DFT results

orthorhombic CN₂Ti₃ [Immm] by PET-OMat-S (machine-learned potential) -> cell volume per atom 9.8 Å3/atom
tetragonal ordered InAs₀.₆Sb₀.₄ [I4̄m2] by MACE-MPA-0 (machine-learned potential) -> modulus of rigidity (Hill average) 18.51 GPa, E_VRH 49.02 GPa, elastic stiffness c11 78.15 GPa, elastic stiffness c12 22.86 GPa, elastic stiffness c13 39.29 GPa, elastic stiffness c33 58.57 GPa
WGeSi [Ibam], -2.4% uniaxial strain along [010] by DFT (PBEsol) -> DOS within ~0.4 eV of EF 0.206 states/eV per atom, strain energy Es 11.65 meV atom⁻¹, σ (uniaxial, tension positive) -11.07 GPa
orthorhombic ordered Sn₀.₂Si₀.₈C [Imm2] by PET-OMAD-S (machine-learned potential) -> modulus of rigidity (Hill average) 142.5 GPa, E_VRH 343.1 GPa
rock-salt LiCl [Fm-3m], at 12 GPa by mBJ (remark: doubtful) -> directional harmonic mean hole mass ⟨1/mh*⟩⁻¹ 1.157 m_0
rhombohedral ordered Ge₀.₂₅Sn₀.₃₇₅Si₀.₃₇₅ [R3m], at 2 gigapascals by DFT (PBEsol) -> dilatation ΔV/V -2.952 %
monoclinic Ge₄Pd₂PtRu [Pm] by optB88-vdW -> theoretical bandgap energy 0.00 eV
monoclinic O₈TaTiV₂ [Cm], (001) in-plane biaxial strain of -3%, no out-of-plane cell relaxation by r2SCAN+D3(BJ) -> magnetic moment per atom 0.25 μB/atom
TaTi2C2Si [P-6m2], +1.6% uniaxial strain along [11-20] by LAK -> DOS within ~0.4 eV of EF 0.343 states/eV per atom
orthorhombic AsGa₃PSb [Imm2] by DFT (PBEsol) -> D_calc 5.124 g/cm3, mean nearest-neighbour (NN) spacing 2.455 Å, cell length a 4.060 Å, b-axis lattice constant 4.061 Å, lattice constant c 17.17 Å, mean bond length between the Ga site and its 4 nearest neighbours 2.486 Å
orthorhombic AsO₄P [Pnma], (001) in-plane biaxial strain of -1.6% by PBE+D3(BJ) -> distance from As to its farthest first-shell neighbor 1.836 Å, relative change in the (001) interplanar spacing 2.611 %
orthorhombic C₃Fe₇Zn₅ [Pmma] by DFT (PBE) -> maximum spin magnetic moment on a single atom 1.770 μB
hexagonal ordered PtSb₀.₅As₀.₅ [P6̄m2], (0001) in-plane biaxial strain of -2% by DFT (PBEsol) -> strain energy Es 9.163 meV atom⁻¹, average in-plane stress (tensile positive) -3.427 GPa
orthorhombic ordered GaP₀.₂₅Sb₀.₇₅ [Pmm2] by PBE0 -> theoretical Eg (direct) 1.496 eV
tetragonal Ca₂O₆ScV [I4/m], (001) in-plane biaxial strain of +1% by DFT (PBE) -> relative change in the (001) interplanar spacing -0.638 %
orthorhombic CrGa₄ [Immm] by DFT (PBE) (remark: not the ground state) -> theoretical bandgap energy 0.00 eV
trigonal Au₅CuSn₆ [P3̄m1] by DFT-LDA -> DOS within ~0.4 eV of EF 0.341 states/eV per atom
tetragonal O₆RuSr₂Ti [P4/mmm], uniaxially strained by +3% along [100] by DFT (PBEsol) -> DOS within ~0.2 eV of EF 0.362 states/eV per atom
tetragonal CuO₆Pb₂Te [I4/m], (001) in-plane biaxial strain of +1% by r2SCAN meta-GGA -> cell volume per atom 13.0 Å3/atom
GeSb₂SeTe₃, two-dimensional crystal, uniaxially strained in-plane by +2.4%, normal to a shortest lattice vector by PBE0@PBE (remark: doubtful) -> ionization potential 6.22 eV
rhombohedral Al₄NiPt₃ [R3] by DFT (PBEsol) -> formation energy per atom -0.95 eV per atom
trigonal Sb₂SrZn₂ [P3̄m1], uniaxially strained by -1.5% along [112̄0] by SevenNet-l3i5 (machine-learned potential) -> cell volume per atom 27.8 Å3/atom [measured: unstrained Sb2SrZn2 (P-3m1): volume 27.06 Å³/atom (diffraction)]
L12 Pd₃Sn, lattice fixed to that of Pd₃Ga by DFT (PBE) -> mean Fermi velocity ⟨vF⟩ 2.705 10⁵ m/s
NiCoAl [F-43m], -2.25% biaxial strain in the (001) plane, other dimensions held by DFT (PBE) (remark: doubtful) -> magnetic moment per atom 0.39 μB/atom
AlN, uniaxially strained by -3% along [112̄0] by DFT (PBE) -> average transverse strain 0.696 %
Ho2O2Se [P-3m1] by DFT (PBEsol) -> maximum spin magnetic moment on a single atom 3.816 μB [measured: ordered moment 9.3 μB (for Ho, 1.5 K)]
orthorhombic NiPtSi₂ [Pmn2₁], uniaxially strained by -3% along [010] by DFT (PBEsol) -> cell volume per atom 13.3 Å3/atom
hexagonal close-packed Ir, (0001) in-plane biaxial strain of -1% by SevenNet-0 (machine-learned potential) -> lowest optical-branch frequency at the BZ center (negative for an imaginary mode) 61.92 1/cm
monoclinic CdO₆Y₂Zr [P2₁/c], +3% uniaxial deformation along [100], cell otherwise fixed by DFT (PBE) (remark: doubtful) -> strain energy Es 2.898 meV atom⁻¹
S₄Se₂Sn₂Ti, two-dimensional crystal by PW91 (remark: doubtful) -> E_vac − E_CBM 5.86 eV
CoPtNi2 [P2/m] by DFT (PBE) (remark: doubtful: it includes the strain energy of another functional's geometry) -> formation energy per atom 0.00 eV per atom
cubic perovskite BaMoO3 [Pm-3m] by r2SCAN meta-GGA -> cell length a 4.042 Å, D_calc 7.072 g/cm3, mean nearest-neighbour (NN) spacing 2.188 Å [measured: a = 4.04 Å (perovskite type), density 7.08 g/cm³ (cubic perovskite, theoretical density)]